First-principles data

[MGGAC] Mg2B (P-3m1, no. 164): density of states within about 0.2 eV of the Fermi level = 0.209 states/eV per atom
[r²SCAN+rVV10] LaAgMoWO8 (I-4) (remark: doubtful: it includes the strain energy of another functional's geometry): energy of mixing from LaAgMo2O8 and LaAgW2O8 in the I-4 structure = -1.221 meV/atom
[DFT-LDA] HfRuNiSi2 (I-4m2), neutral Hf-on-Ru antisite, 25-atom cell, from the pure elements (remark: doubtful: it includes the strain energy of another functional's geometry): formation energy = 1.51 eV
[HSE06 hybrid DFT] Mg8N4H3F (R-3m, no. 166): calculated band gap = 1.76 eV
[HSE06 hybrid DFT] LaIrZn (P-62m, no. 189): density of states within about 0.4 eV of the Fermi level = 0.386 states/eV per atom
[MACE-MPA-0+D3(BJ) (machine-learned potential)] In3Ga3P2Sb4 (C222, no. 21): volume = 28.4 Å³ per atom
[SOGGA] In5S7 (C2/m): density of states within about 0.4 eV of the Fermi level = 0.151 states/eV per atom
[r2SCAN meta-GGA] Ta3CrC4 (P4/mmm, no. 123), vanadium substituting for Cr, 1-in-4 replacement: density of states within about 0.4 eV of the Fermi level = 0.365 states/eV per atom, spin polarisation near the Fermi level = 22.30 %, net spin moment of the cell = 7.97 μB, largest spin moment on one atom = 2.549 μB
[DFT (PBEsol)] Mg6Ga2N(111) surface (Fm-3m, no. 225), 14.9 Å thick layer: density of states within about 0.2 eV of the Fermi level = 0.451 states/eV per atom
[HSE06 hybrid DFT] K4Pt2TeSe3 (Cm): energy of mixing from K2PtTe2 and K2PtSe2 in the Immm structure = 10.93 meV/atom
[r²SCAN+rVV10] MgSn4Se5 (C2/m): density of states within about 0.4 eV of the Fermi level = 0.052 states/eV per atom
[DFT (PBEsol)] Co2PdNi (P-6m2), neutral Ni vacancy, 36-atom cell (remark: doubtful): net spin moment of the cell = 39.74 μB
[HSEsol] Mg5Zr2Ta2 (Immm, no. 71): density of states within about 0.4 eV of the Fermi level = 0.472 states/eV per atom, energy of mixing from Mg5Zr4 and Mg5Ta4 in the I4/mmm structure = 22.78 meV/atom
[HSE06 hybrid DFT] Ba2YS3 (C2/m), (010) surface, 12.6 Å film: calculated band gap = 0.00 eV
[SevenNet-0 (machine-learned potential)] YbGa2Al2 (I4/mmm, no. 139), neutral missing Ga atom, 25-atom supercell, elemental reference states: formation energy = 0.69 eV
[optB86b-vdW] La2Ag4AlCdIn2 (P4mm, no. 99) (remark: doubtful: it includes the strain energy of another functional's geometry): formation energy = -0.27 eV per atom
[HSE06 hybrid DFT] chalcopyrite MgSiAs2 (I-42d, no. 122): calculated widest gap near the Fermi level = 1.857 eV, calculated gap between filled and empty levels = 1.857 eV [experimental value: optical gap 1.83 eV (at an unstated temperature)]
[HSE06+D3(BJ)] Bi2PoSe2 (R3m, no. 160), sheet, 1 ML (remark: doubtful: it includes the strain energy of another functional's geometry): formation energy = -0.21 eV per atom
[DFT (PBEsol)] Hf2MnRh (P4/mmm, no. 123): lattice constant a = 3.164 Å, lattice constant c = 6.353 Å, density = 13.44 g/cm³, mean distance to the nearest neighbour = 2.722 Å, shortest distance between two atoms = 2.699 Å
[DFT (PBEsol)] Zr2FeSi2 (C2/m): lowest optical phonon at the zone centre (negative if imaginary) = 131.3 cm⁻¹
[HSE06 hybrid DFT] CsInF3 (R-3, no. 148), O substituting for F, 1-in-18 replacement (remark: doubtful: the k-mesh, or the interpolation on it, may be too coarse): calculated widest gap near the Fermi level = 0.919 eV, net spin moment of the cell = 0.500 μB, largest spin moment on one atom = 0.251 μB
[r2SCAN meta-GGA] HfTi3Bi2P2 (P3m1, no. 156): formation energy = -0.87 eV per atom
[DFT (PBEsol)] ScPo(11-20) surface (P6_3/mmc, no. 194), 8.0 Å thick layer: surface energy = 0.54 J/m²
[DFT (PBEsol)] Ti3NbGe5Si3 (P2, no. 3), neutral missing Ge atom (next to 5 Ge, 2 Nb and 3 Ti), 36-atom supercell, elemental reference states: formation energy = 1.93 eV